- tetragonal Ta2FePtSn2 [P-4m2, tetragonal]: r²SCAN volume 18.8 Å³ per atom
- orthorhombic OsAsS [Fdd2, orthorhombic]: r²SCAN volume 16.4 Å³ per atom
- trigonal CdCl2 (cadmium chloride) [P-3m1, trigonal]: HSEsol volume 26.5 Å³ per atom; vs measured: CdCl2 (R-3m): volume = 24.94 Å³/atom (diffraction)
- monoclinic ordered Cs0.5Na0.5Sn [C2/c, monoclinic]: HSE calculated least direct gap 1.16 eV, calculated band gap with spin-orbit coupling 1.08 eV